Computed values

Boltzmann equation in r2SCAN+rVV10 run on HgCd2ZnSe4 [I-42m] finished: fractional contribution of intermode tunnelling to κph at T = 300 K from the phonon Boltzmann equation in r2SCAN = 7.68 %, r2SCAN Boltzmann-transport lattice thermal conductivity anisotropy (highest/lowest direction) at 300 K = 1.07, lowest principal lattice thermal conductivity at 300 K from the phonon Boltzmann equation with r2SCAN force constants = 1.35 W/(m·K), mean relative phonon linewidth at 300 K (dispersion-corrected r2SCAN) = 3.6 %, mean κ_lat at T = 300 K obtained by solving the phonon Boltzmann equation with r2SCAN force constants = 1.42 W/(m·K)
Boltzmann equation in r2SCAN run on AuInSiTe4 [P222] finished: fractional contribution of intermode tunnelling to κph at T = 300 K from the phonon Boltzmann equation in r2SCAN = 7.55 %, r2SCAN Boltzmann-transport lattice thermal conductivity anisotropy (highest/lowest direction) at 300 K = 1.37, lowest principal lattice thermal conductivity at 300 K from the phonon Boltzmann equation with r2SCAN force constants = 0.74 W/(m·K), mean relative spectral width of the phonon modes at 300 K from Boltzmann transport theory at the r²SCAN level = 4.17 %, mean κ_lat at T = 300 K obtained by solving the phonon Boltzmann equation with r2SCAN force constants = 0.89 W/(m·K)
Boltzmann equation in r2SCAN run on B4 zinc(II) oxide finished: fractional contribution of intermode tunnelling to κph at T = 300 K from the phonon Boltzmann equation in r2SCAN = 0.19 %, r2SCAN Boltzmann-transport lattice thermal conductivity anisotropy (highest/lowest direction) at 300 K = 1.14, lowest principal lattice thermal conductivity at 300 K from the phonon Boltzmann equation with r2SCAN force constants = 46.57 W/(m·K), mean relative spectral width of the phonon modes at 300 K from Boltzmann transport theory at the r²SCAN level = 0.77 %, mean κ_lat at T = 300 K obtained by solving the phonon Boltzmann equation with r2SCAN force constants = 48.80 W/(m·K); vs measured: thermal conductivity = 60 W/(m K) (wurtzite, 300 K)
Boltzmann equation in r2SCAN run on AgCd2AlS4 [I-42m] finished: fractional contribution of intermode tunnelling to κph at T = 300 K from the phonon Boltzmann equation in r2SCAN = 4.03 %, r2SCAN Boltzmann-transport lattice thermal conductivity anisotropy (highest/lowest direction) at 300 K = 1.08, lattice thermal conductivity along the least conductive direction at 300 K (r2SCAN) = 2.10 W/(m·K), mean relative spectral width of the phonon modes at 300 K from Boltzmann transport theory at the r²SCAN level = 2.53 %, mean κ_lat at T = 300 K obtained by solving the phonon Boltzmann equation with r2SCAN force constants = 2.23 W/(m·K)
Boltzmann equation in r2SCAN run on K2Ca6Si4O15 [P2/c] finished: fractional contribution of intermode tunnelling to κph at T = 300 K from the phonon Boltzmann equation in r2SCAN = 27.00 %, mean relative spectral width of the phonon modes at 300 K from Boltzmann transport theory at the r²SCAN level = 2.30 %
Boltzmann equation in r2SCAN+rVV10 run on ordered Cd0.5Zn0.5SnSb2 [I-4] finished: fractional contribution of intermode tunnelling to κph at T = 300 K from the phonon Boltzmann equation in r2SCAN = 1.13 %, mean relative phonon linewidth at 300 K (dispersion-corrected r2SCAN) = 1.2 %
Boltzmann equation in r2SCAN+rVV10 run on Al2Si4O10(O2) [P-1] finished: fractional contribution of intermode tunnelling to κph at T = 300 K from the phonon Boltzmann equation in r2SCAN = 2.30 %, lattice thermal conductivity anisotropy κ_max/κ_min at 300 K (dispersion-corrected r2SCAN) = 12.6, lowest principal lattice thermal conductivity at 300 K from the phonon Boltzmann equation with r2SCAN force constants = 2.45 W/(m·K), mean relative phonon linewidth at 300 K (dispersion-corrected r2SCAN) = 1.0 %, mean κ_lat at T = 300 K obtained by solving the phonon Boltzmann equation with r2SCAN force constants = 19.74 W/(m·K)
Boltzmann equation in r2SCAN run on CaPt3O6 [Immm] finished: fractional contribution of intermode tunnelling to κph at T = 300 K from the phonon Boltzmann equation in r2SCAN = 2.76 %, r2SCAN Boltzmann-transport lattice thermal conductivity anisotropy (highest/lowest direction) at 300 K = 1.23, lowest principal lattice thermal conductivity at 300 K from the phonon Boltzmann equation with r2SCAN force constants = 10.56 W/(m·K), mean relative spectral width of the phonon modes at 300 K from Boltzmann transport theory at the r²SCAN level = 1.84 %, mean κ_lat at T = 300 K obtained by solving the phonon Boltzmann equation with r2SCAN force constants = 12.00 W/(m·K)
Boltzmann equation in r2SCAN+rVV10 run on luzonite-type In3GaAs4 [P-43m] finished: fractional contribution of intermode tunnelling to κph at T = 300 K from the phonon Boltzmann equation in r2SCAN = 0.90 %, r2SCAN Boltzmann-transport lattice thermal conductivity anisotropy (highest/lowest direction) at 300 K = 1.00, lowest principal lattice thermal conductivity at 300 K from the phonon Boltzmann equation with r2SCAN force constants = 18.07 W/(m·K), mean relative spectral width of the phonon modes at 300 K from Boltzmann transport theory at the r²SCAN level = 1.00 %, mean phonon thermal conductivity κph at 300 K calculated using r2SCAN with van der Waals corrections = 18.1 W/(m·K); vs measured: Ga0.25In0.75As (alloy, F-43m): thermal conductivity = 0.08 W/(cm K) (polycrystal, 300 K)
Boltzmann equation in r2SCAN+rVV10 run on ordered AgIn0.5Al0.5Te2 [I-4] finished: fractional contribution of intermode tunnelling to κph at T = 300 K from the phonon Boltzmann equation in r2SCAN = 5.28 %, r2SCAN Boltzmann-transport lattice thermal conductivity anisotropy (highest/lowest direction) at 300 K = 1.08, lowest principal lattice thermal conductivity at 300 K from the phonon Boltzmann equation with r2SCAN force constants = 1.38 W/(m·K), mean relative spectral width of the phonon modes at 300 K from Boltzmann transport theory at the r²SCAN level = 3.78 %, mean κ_lat at T = 300 K obtained by solving the phonon Boltzmann equation with r2SCAN force constants = 1.45 W/(m·K)
Boltzmann equation in r2SCAN+rVV10 run on HgIn4P4S [R3m] finished: fractional contribution of intermode tunnelling to κph at T = 300 K from the phonon Boltzmann equation in r2SCAN = 1.34 %, r2SCAN Boltzmann-transport lattice thermal conductivity anisotropy (highest/lowest direction) at 300 K = 4.38, lowest principal lattice thermal conductivity at 300 K from the phonon Boltzmann equation with r2SCAN force constants = 1.47 W/(m·K), mean relative spectral width of the phonon modes at 300 K from Boltzmann transport theory at the r²SCAN level = 2.07 %, mean κ_lat at T = 300 K obtained by solving the phonon Boltzmann equation with r2SCAN force constants = 4.79 W/(m·K)
Boltzmann equation in r2SCAN run on Al4Si3O12 [I4_122] finished: fractional contribution of intermode tunnelling to κph at T = 300 K from the phonon Boltzmann equation in r2SCAN = 11.15 %, r2SCAN Boltzmann-transport lattice thermal conductivity anisotropy (highest/lowest direction) at 300 K = 1.28, lattice thermal conductivity along the least conductive direction at 300 K (r2SCAN) = 8.90 W/(m·K), mean relative spectral width of the phonon modes at 300 K from Boltzmann transport theory at the r²SCAN level = 1.21 %, mean κ_lat at T = 300 K obtained by solving the phonon Boltzmann equation with r2SCAN force constants = 10.52 W/(m·K)
Boltzmann equation in r2SCAN run on ordered Ga0.25Al0.75As [P6_3mc] finished: fractional contribution of intermode tunnelling to κph at T = 300 K from the phonon Boltzmann equation in r2SCAN = 0.60 %, r2SCAN Boltzmann-transport lattice thermal conductivity anisotropy (highest/lowest direction) at 300 K = 1.04, lowest principal lattice thermal conductivity at 300 K from the phonon Boltzmann equation with r2SCAN force constants = 41.12 W/(m·K), mean relative spectral width of the phonon modes at 300 K from Boltzmann transport theory at the r²SCAN level = 0.35 %, mean phonon thermal conductivity at 300 K calculated with the r2SCAN functional = 41.6 W/(m·K)
Boltzmann equation in r2SCAN run on half-Heusler titanium cobalt antimonide finished: fractional contribution of intermode tunnelling to κph at T = 300 K from the phonon Boltzmann equation in r2SCAN = 0.38 %, r2SCAN Boltzmann-transport lattice thermal conductivity anisotropy (highest/lowest direction) at 300 K = 1.00, lowest principal lattice thermal conductivity at 300 K from the phonon Boltzmann equation with r2SCAN force constants = 24.97 W/(m·K), mean relative spectral width of the phonon modes at 300 K from Boltzmann transport theory at the r²SCAN level = 0.39 %, mean κ_lat at T = 300 K obtained by solving the phonon Boltzmann equation with r2SCAN force constants = 24.97 W/(m·K); vs measured: thermal conductivity = 24 W/(m K) (half-Heusler, 298 K)
Boltzmann equation in r2SCAN+rVV10 run on palladium dibromide [Pnma] (remark: relaxed again to a volume 9% smaller than its try's) finished: fractional contribution of intermode tunnelling to κph at T = 300 K from the phonon Boltzmann equation in r2SCAN = 3.58 %, r2SCAN Boltzmann-transport lattice thermal conductivity anisotropy (highest/lowest direction) at 300 K = 6.74, lowest principal lattice thermal conductivity at 300 K from the phonon Boltzmann equation with r2SCAN force constants = 0.61 W/(m·K), mean relative spectral width of the phonon modes at 300 K from Boltzmann transport theory at the r²SCAN level = 1.78 %, mean κ_lat at T = 300 K obtained by solving the phonon Boltzmann equation with r2SCAN force constants = 1.86 W/(m·K)
Boltzmann equation in r2SCAN+rVV10 run on NiAs-type magnesium telluride finished: fractional contribution of intermode tunnelling to κph at T = 300 K from the phonon Boltzmann equation in r2SCAN = 4.57 %, r2SCAN Boltzmann-transport lattice thermal conductivity anisotropy (highest/lowest direction) at 300 K = 1.49, lowest principal lattice thermal conductivity at 300 K from the phonon Boltzmann equation with r2SCAN force constants = 2.52 W/(m·K), mean relative spectral width of the phonon modes at 300 K from Boltzmann transport theory at the r²SCAN level = 4.62 %, mean κ_lat at T = 300 K obtained by solving the phonon Boltzmann equation with r2SCAN force constants = 2.93 W/(m·K)
Boltzmann equation in r2SCAN run on Zn3InAlO6 [R3m] finished: fractional contribution of intermode tunnelling to κph at T = 300 K from the phonon Boltzmann equation in r2SCAN = 0.89 %, r2SCAN Boltzmann-transport lattice thermal conductivity anisotropy (highest/lowest direction) at 300 K = 2.04, lowest principal lattice thermal conductivity at 300 K from the phonon Boltzmann equation with r2SCAN force constants = 15.01 W/(m·K), mean relative spectral width of the phonon modes at 300 K from Boltzmann transport theory at the r²SCAN level = 1.02 %, mean κ_lat at T = 300 K obtained by solving the phonon Boltzmann equation with r2SCAN force constants = 25.37 W/(m·K)
Boltzmann equation in r2SCAN run on Ga11O15N [P1] finished: fractional contribution of intermode tunnelling to κph at T = 300 K from the phonon Boltzmann equation in r2SCAN = 4.61 %, maximum-to-minimum directional phonon thermal conductivity ratio at 300 K from the r²SCAN functional = 1.2, lattice thermal conductivity along the least conductive direction at 300 K (r2SCAN) = 11.77 W/(m·K), mean relative phonon linewidth at 300 K (r2SCAN) = 1.7 %, mean κ_lat at T = 300 K obtained by solving the phonon Boltzmann equation with r2SCAN force constants = 12.95 W/(m·K)
Boltzmann equation in r2SCAN run on RhBO3 [P6_3/m] finished: fractional contribution of intermode tunnelling to κph at T = 300 K from the phonon Boltzmann equation in r2SCAN = 0.00 %, r2SCAN Boltzmann-transport lattice thermal conductivity anisotropy (highest/lowest direction) at 300 K = 1.80, lowest principal lattice thermal conductivity at 300 K from the phonon Boltzmann equation with r2SCAN force constants = 47.66 W/(m·K), mean relative spectral width of the phonon modes at 300 K from Boltzmann transport theory at the r²SCAN level = 0.50 %, mean κ_lat at T = 300 K obtained by solving the phonon Boltzmann equation with r2SCAN force constants = 60.42 W/(m·K)
Boltzmann equation in r2SCAN run on Ge3Si2O(PO4)6 [P-31c] finished: fractional contribution of intermode tunnelling to κph at T = 300 K from the phonon Boltzmann equation in r2SCAN = 33.28 %, mean relative spectral width of the phonon modes at 300 K from Boltzmann transport theory at the r²SCAN level = 2.70 %, mean phonon thermal conductivity at 300 K calculated with the r2SCAN functional = 2.47 W/(m·K)
Boltzmann equation in r2SCAN run on Be4O3(SeO4) [P1] finished: fractional contribution of intermode tunnelling to κph at T = 300 K from the phonon Boltzmann equation in r2SCAN = 7.62 %, mean relative spectral width of the phonon modes at 300 K from Boltzmann transport theory at the r²SCAN level = 2.32 %, mean phonon thermal conductivity at 300 K calculated with the r2SCAN functional = 6.2 W/(m·K)
Boltzmann equation in r2SCAN run on MgAl2O4 [P4122] finished: fractional contribution of intermode tunnelling to κph at T = 300 K from the phonon Boltzmann equation in r2SCAN = 1.99 %, r2SCAN Boltzmann-transport lattice thermal conductivity anisotropy (highest/lowest direction) at 300 K = 1.05, lowest principal lattice thermal conductivity at 300 K from the phonon Boltzmann equation with r2SCAN force constants = 45.52 W/(m·K), mean relative spectral width of the phonon modes at 300 K from Boltzmann transport theory at the r²SCAN level = 0.49 %, mean κ_lat at T = 300 K obtained by solving the phonon Boltzmann equation with r2SCAN force constants = 46.25 W/(m·K), r²SCAN κl,avg at T = 300 K and grain size d = 20 nm = 10.2 W/(m·K); vs measured: MgAl2O4 (spinel, Fd-3m): thermal conductivity = 15.1 W/(m K) (ceramic)
Boltzmann equation in r2SCAN run on KMgAlAs2 [Cccm] finished: fractional contribution of intermode tunnelling to κph at T = 300 K from the phonon Boltzmann equation in r2SCAN = 5.65 %, maximum-to-minimum directional phonon thermal conductivity ratio at 300 K from the r²SCAN functional = 5.1, lattice thermal conductivity along the least conductive direction at 300 K (r2SCAN) = 0.76 W/(m·K), mean relative phonon linewidth at 300 K (r2SCAN) = 2.4 %, mean κ_lat at T = 300 K obtained by solving the phonon Boltzmann equation with r2SCAN force constants = 2.57 W/(m·K)
Boltzmann equation in r2SCAN run on Na7BiMg2HgTeO12 [C2] finished: fractional contribution of intermode tunnelling to κph at T = 300 K from the phonon Boltzmann equation in r2SCAN = 24.44 %, r2SCAN Boltzmann-transport lattice thermal conductivity anisotropy (highest/lowest direction) at 300 K = 1.33, lowest principal lattice thermal conductivity at 300 K from the phonon Boltzmann equation with r2SCAN force constants = 1.54 W/(m·K), mean relative phonon linewidth at 300 K (r2SCAN) = 3.3 %, mean phonon thermal conductivity at 300 K calculated with the r2SCAN functional = 1.79 W/(m·K)
Boltzmann equation in r2SCAN+rVV10 run on Sr3SnI2 [Fddd] finished: fractional contribution of intermode tunnelling to κph at T = 300 K from the phonon Boltzmann equation in r2SCAN = 25.05 %, r2SCAN Boltzmann-transport lattice thermal conductivity anisotropy (highest/lowest direction) at 300 K = 1.06, lowest principal lattice thermal conductivity at 300 K from the phonon Boltzmann equation with r2SCAN force constants = 0.55 W/(m·K), mean relative spectral width of the phonon modes at 300 K from Boltzmann transport theory at the r²SCAN level = 4.06 %, mean κ_lat at T = 300 K obtained by solving the phonon Boltzmann equation with r2SCAN force constants = 0.57 W/(m·K)
Boltzmann equation in r2SCAN run on niobium iron antimonide half-Heusler finished: fractional contribution of intermode tunnelling to κph at T = 300 K from the phonon Boltzmann equation in r2SCAN = 0.44 %, r2SCAN Boltzmann-transport lattice thermal conductivity anisotropy (highest/lowest direction) at 300 K = 1.00, lowest principal lattice thermal conductivity at 300 K from the phonon Boltzmann equation with r2SCAN force constants = 30.50 W/(m·K), mean relative spectral width of the phonon modes at 300 K from Boltzmann transport theory at the r²SCAN level = 0.48 %, mean κ_lat at T = 300 K obtained by solving the phonon Boltzmann equation with r2SCAN force constants = 30.50 W/(m·K); vs measured: thermal conductivity = 17 W/(m K) (polycrystal, 295 K)
Boltzmann equation in r2SCAN+rVV10 run on Sn4O7 [P21/c] finished: fractional contribution of intermode tunnelling to κph at T = 300 K from the phonon Boltzmann equation in r2SCAN = 5.00 %, mean relative phonon linewidth at 300 K (r2SCAN) = 0.8 %
Boltzmann equation in r2SCAN+rVV10 run on tetraphosphorus hexasulfide [P2_1/c] finished: fractional contribution of intermode tunnelling to κph at T = 300 K from the phonon Boltzmann equation in r2SCAN = 17.00 %, lattice thermal conductivity anisotropy κ_max/κ_min at 300 K (dispersion-corrected r2SCAN) = 1.3, lowest principal lattice thermal conductivity at 300 K from the phonon Boltzmann equation with r2SCAN force constants = 0.48 W/(m·K), mean relative phonon linewidth at 300 K (dispersion-corrected r2SCAN) = 1.8 %, mean κ_lat at T = 300 K obtained by solving the phonon Boltzmann equation with r2SCAN force constants = 0.57 W/(m·K)
Boltzmann equation in r2SCAN run on Zn2GaO2N [Cmc2_1] finished: fractional contribution of intermode tunnelling to κph at T = 300 K from the phonon Boltzmann equation in r2SCAN = 0.66 %, r2SCAN Boltzmann-transport lattice thermal conductivity anisotropy (highest/lowest direction) at 300 K = 1.21, lowest principal lattice thermal conductivity at 300 K from the phonon Boltzmann equation with r2SCAN force constants = 33.18 W/(m·K), mean relative spectral width of the phonon modes at 300 K from Boltzmann transport theory at the r²SCAN level = 1.01 %, mean phonon thermal conductivity at 300 K calculated with the r2SCAN functional = 36.9 W/(m·K)
Boltzmann equation in r2SCAN run on Gd4Ga2O9 [P2_1/c] finished: fractional contribution of intermode tunnelling to κph at T = 300 K from the phonon Boltzmann equation in r2SCAN = 20.24 %, mean relative spectral width of the phonon modes at 300 K from Boltzmann transport theory at the r²SCAN level = 3.32 %
Boltzmann equation in r2SCAN run on post-perovskite magnesium metasilicate finished: fractional contribution of intermode tunnelling to κph at T = 300 K from the phonon Boltzmann equation in r2SCAN = 4.05 %, r2SCAN Boltzmann-transport lattice thermal conductivity anisotropy (highest/lowest direction) at 300 K = 2.56, lowest principal lattice thermal conductivity at 300 K from the phonon Boltzmann equation with r2SCAN force constants = 9.96 W/(m·K), mean relative spectral width of the phonon modes at 300 K from Boltzmann transport theory at the r²SCAN level = 1.72 %, mean phonon thermal conductivity at 300 K calculated with the r2SCAN functional = 17.1 W/(m·K); vs measured: MgSiO3 (enstatite, Pbca): thermal conductivity = 4.47 W/(m K) (293 K)
Boltzmann equation in r2SCAN run on MnSiN2 [Pca21] finished: fractional contribution of intermode tunnelling to κph at T = 300 K from the phonon Boltzmann equation in r2SCAN = 0.99 %, mean relative spectral width of the phonon modes at 300 K from Boltzmann transport theory at the r²SCAN level = 0.59 %